Calculated properties

Fe6GaSn in P-6m2, pressurized to 5 GPa; GGA-PBE; volume 13 Å^3/atom
As2Ga3In3N4 in Cm, under biaxial strain of +1% in the (001) plane; PET-OMat-S (machine-learned potential); volume 18 Å^3/atom
BaI2 in Pnma; PET-OMat-S (machine-learned potential); volume 44 Å^3/atom; vs measured: volume 42.18 Å³/atom (diffraction)
CrGe4Mn3 in R3, ε_[0001] = -1.2%, uniaxial; GGA-PBE; volume 13 Å^3/atom
AgLiNb2O6 in R3; MACE-MPA-0+D3(BJ) (machine-learned potential); volume 12 Å^3/atom
N6Ti5Zr in C2/m, ε_[100] = +1.5%, uniaxial; GFN1-xTB (tight binding); volume 9 Å^3/atom
SnSiO4 in Pc, -1% biaxial strain in the (001) plane; MACE-MPA-0 (machine-learned potential); volume 16 Å^3/atom
As3Ga2In4P3 in Cm, under biaxial strain of -1.5% in the (001) plane; DFT-LDA; volume 24 Å^3/atom
Co5Cu3 in P-6m2, under biaxial strain of -1.2% in the (0001) plane; EAM (force field); volume 11 Å^3/atom
AlGaN3Y in Cm; GGA-PBEsol; volume 13 Å^3/atom
ZrMnP in Pnma; GGA-PBE; volume 15 Å^3/atom
OSn in Pmn21, pressurized to 3 GPa; DFT-LDA; volume 16 Å^3/atom; vs measured: OSn (P4/nmm) at ambient pressure: volume 17.46 Å³/atom (diffraction)